Simulation summary

Formula  Symmetry  Case  Functional  Remark  Result  experimental value
body-centered cubic tantalum metal  -  +1.5% isotropic strain within the (001) plane  PBEsol  -  atomic volume 17.9 Å3/atom  unstrained Ta (Im-3m): volume = 18.01 Å³/atom (diffraction)
TiMo3  Cmmm, no. 65  -  PET-MAD-S 1.6 (machine-learned potential)  without LO-TO splitting  highest optical phonon frequency at Γ 237 cm^-1  -
Hf2Au  I4/mmm, no. 139  +1.6% isotropic strain within the (001) plane  PET-OMAD-S (machine-learned potential)  -  atomic volume 20.0 Å3/atom  unstrained Hf2Au (I4/mmm): volume = 20.19 Å³/atom (diffraction)
rock-salt tantalum monocarbide  Fm-3m, no. 225  at 6 GPa  PET-OMAD-S (machine-learned potential)  -  modulus of rigidity (Hill average) 162.4 GPa; Young's modulus (Voigt–Reuss–Hill average) 418.9 GPa; stiffness matrix element C11 717.9 GPa; stiffness matrix element C12 137.8 GPa; stiffness matrix element C44 107.9 GPa; ν_VRH 0.289  TaC (B1, Fm-3m) at ambient pressure: shear modulus = 220 GPa (300 K), C11 = 550 GPa (single crystal, neutron data), C12 = 150 GPa (single crystal, neutron data), C44 = 153 GPa (single crystal, ultrasonics); TaC (Fm-3m) at ambient pressure: Young's modulus = 560 GPa, Poisson's ratio = 0.25
rock-salt titanium mononitride  Fm-3m, no. 225  under uniaxial strain of +1% in the [111] direction  PBEsol  -  atomic volume 9.3 Å3/atom  unstrained TiN (Fm-3m): volume = 9.51 Å³/atom (diffraction)
hcp ruthenium metal  P63/mmc, no. 194  at 3 GPa  PBEsol  without LO-TO splitting  highest optical phonon frequency at Γ 272 cm^-1  -
cubic zirconium monocarbide  -  ε_biax = +3% in the (001) plane, all other strains zero  PBEsol  -  computed bandgap 0.00 eV  -
rhombohedral Sb  R-3m  +1% biaxial strain in the (0001) plane  PBEsol  -  atomic volume 30.1 Å3/atom  unstrained Sb (R-3m): volume = 30.21 Å³/atom (299 K, diffraction)
2H-zinc sulphide  -  ε_biax = -3% in the (0001) plane, all other strains zero  HSE06@PBE  -  computed smallest valence-to-conduction band gap at the same k-point 3.669 eV  unstrained ZnS (2H, P63mc): band gap = 3.91 eV (2 K, gap at Gamma)
rock-salt magnesia  -  +6.75% shear, axes [001] and [110]  PBEsol  -  computed bandgap 4.34 eV  unstrained MgO (rock-salt, Fm-3m): band gap = 7.8 eV (approximate)
1T-palladium ditelluride  -  -1.2% isotropic strain within the (0001) plane  PET-MAD-S 1.6 (machine-learned potential)  without LO-TO splitting  highest optical phonon frequency at Γ 179 cm^-1  -
sodium azide  R-3m, no. 166  at 1.5 GPa  PBEsol  -  atomic volume 13.8 Å3/atom  -
B2 MgTl  Pm-3m, no. 221  -  PBEsol  -  bulk elastic modulus 40 GPa  -
monoclinic zirconium dioxide  -  -  PBE  -  atomic volume 11.9 Å3/atom  volume = 11.70 Å³/atom (diffraction)
osmium  P63/mmc, no. 194  at 4.5 GPa  r²SCAN  -  atomic volume 13.9 Å3/atom  Os (P63/mmc) at ambient pressure: volume = 13.99 Å³/atom (diffraction)
B2 cesium chloride  -  -  PBEsol  -  a 4.071 Å; theoretical density 4.144 g/cm³; average nearest-neighbour interatomic distance 3.525 Å; mean separation ⟨d⟩ between chlorine and its 8 closest neighbors 3.526 Å  a = 4.115 Å (CsCl type), density = 3.97 g/cm³ (cubic)
tetragonal cesium hydrogen difluoride  -  -  revPBE  -  computed bandgap 6.70 eV  -
tetragonal barium peroxide  -  at 5 GPa  PBEsol  doubtful  c-axis length 6.621 Å  BaO2 (CaC2 type, I4/mmm) at ambient pressure: c = 6.841 Å
AlAg  P3m1, no. 156  -  PBEsol  -  theoretical density 6.855 g/cm³; average nearest-neighbour interatomic distance 2.720 Å; a 2.926 Å; c-axis length 8.811 Å; avg. NN distance at the Ag site (12 neighbors) 2.866 Å  -
fcc copper  -  -  LDA  -  elastic Debye temperature θD 406.7 K  Debye temperature = 315 K (fcc)
zinc-blende ZnSe  -  ε = -2.4% along [001], all other strain components zero  rev-vdW-DF2  -  computed bandgap 1.08 eV  unstrained ZnSe (F-43m): band gap = 2.69 eV (bulk, UV-Vis absorption)
GaAl2AsN4  I-42m, no. 121  -  r²SCAN  -  density of states within about 0.2 eV of the Fermi energy 0.075 states/eV per atom  -
Li2PdGa  F-43m  -  LAK  -  density of states within about 0.2 eV of the Fermi energy 0.353 states/eV per atom; mean Fermi velocity ⟨vF⟩ 8.996 10⁵ m/s  -
CuIr  P4/mmm, no. 123  -  PW91  -  atomic volume 13.4 Å3/atom  -